- PuSn3 (Pm-3m): DFT (LDA) (remark: not the ground state) C12 56.11 GPa, C44 48.55 GPa, largest local spin magnetic moment μ_spin 5.008 μ_B, polycrystalline Poisson's ratio ν (Hill average) 0.276, longitudinal wave velocity of the polycrystalline aggregate 3.505 km/s, polycrystalline transverse sound velocity 1.950 km/s
- Sc2CoGa (P4/mmm): DFT (r2SCAN) C12 59.77 GPa, C13 74.53 GPa, C33 117.8 GPa, C44 79.34 GPa, largest local spin magnetic moment μ_spin 1.477 μ_B, μ_orb of the most magnetic element 0.044 μ_B
- ReCoIn (I4mm, tetragonal): DFT (r2SCAN) C12 107.6 GPa, C13 151.6 GPa, C33 245.7 GPa, C44 80.82 GPa, largest local spin magnetic moment μ_spin 0.838 μ_B, polycrystalline Poisson's ratio ν (Hill average) 0.322
- MoMnIrGe (F-43m): DFT (r2SCAN) (remark: doubtful) C12 161.8 GPa, C44 112.3 GPa, largest local spin magnetic moment μ_spin 3.266 μ_B, μ_orb of the most magnetic element 0.049 μ_B, polycrystalline Poisson's ratio ν (Hill average) 0.303, longitudinal wave velocity of the polycrystalline aggregate 5.283 km/s
- VMnFeGa (F-43m, cubic): DFT (r2SCAN) (remark: doubtful) C12 118.0 GPa, C44 106.5 GPa, largest local spin magnetic moment μ_spin 3.507 μ_B, μ_orb of the most magnetic element 0.016 μ_B, polycrystalline Poisson's ratio ν (Hill average) 0.357, longitudinal wave velocity of the polycrystalline aggregate 4.883 km/s
- Ni: DFT-PBEsol C12 182.4 GPa, C44 148.4 GPa, largest local spin magnetic moment μ_spin 0.653 μ_B, polycrystalline Poisson's ratio ν (Hill average) 0.295, longitudinal wave velocity of the polycrystalline aggregate 6.276 km/s, polycrystalline transverse sound velocity 3.381 km/s [measured: C12 147.3 GPa (cubic, single crystal, 298 K), C44 124.7 GPa (fcc), ordered moment 0.6 μB (fcc, for Ni, 0 K, neutron diffraction), Poisson's ratio 0.312 (293 K, unmagnetised, soft), longitudinal speed of sound 5.83 km/s, transverse speed of sound 2929 m/s, or 2.929 km/s (293 K, unmagnetised, soft)]
- YPt2Ni (P4/mmm, tetragonal): BEEF-vdW C12 103.2 GPa, C13 113.3 GPa, C33 217.4 GPa, C44 77.28 GPa, largest local spin magnetic moment μ_spin 0.346 μ_B, polycrystalline Poisson's ratio ν (Hill average) 0.300
- AgSmS2 (R-3m): DFT-PBEsol C12 70.01 GPa, C13 54.85 GPa, C33 75.16 GPa, C44 13.47 GPa, largest local spin magnetic moment μ_spin 5.291 μ_B, polycrystalline Poisson's ratio ν (Hill average) 0.388
- Y2CoPt (P4/mmm, tetragonal), on the lattice of Y2CoNi: DFT-PBEsol C12 88.92 GPa, C13 106.4 GPa, C33 192.4 GPa, C44 46.90 GPa, largest local spin magnetic moment μ_spin 0.555 μ_B, polycrystalline Poisson's ratio ν (Hill average) 0.340
- Co (Fm-3m, cubic): DFT-PBEsol C12 194.9 GPa, C44 164.1 GPa, largest local spin magnetic moment μ_spin 1.584 μ_B, polycrystalline Poisson's ratio ν (Hill average) 0.293, longitudinal wave velocity of the polycrystalline aggregate 6.463 km/s, polycrystalline transverse sound velocity 3.497 km/s [measured: C12 160 GPa (298 K), C44 92 GPa (298 K), Poisson's ratio 0.337 (β (fcc), 298 K); Co (P63/mmc): longitudinal speed of sound 5.73 km/s (polycrystal), transverse speed of sound 3.1 km/s (293 K); Co (cubic close-packed (fcc), nanocrystalline, Fm-3m): ordered moment 1.8 μB (film, 21.6 nm, for Co, 300 K, SQUID magnetometry)]
- NbFeIr2 (P4/mmm, tetragonal): DFT-PBEsol C12 192.6 GPa, C13 220.3 GPa, C33 477.5 GPa, C44 215.3 GPa, largest local spin magnetic moment μ_spin 1.224 μ_B, polycrystalline Poisson's ratio ν (Hill average) 0.250
- FeRh2Al (P4/mmm): DFT-PBEsol C12 174.9 GPa, C13 180.5 GPa, C33 308.0 GPa, C44 132.0 GPa, largest local spin magnetic moment μ_spin 3.126 μ_B, MAE per atom (> 0 for easy axis) 0.010 meV atom⁻¹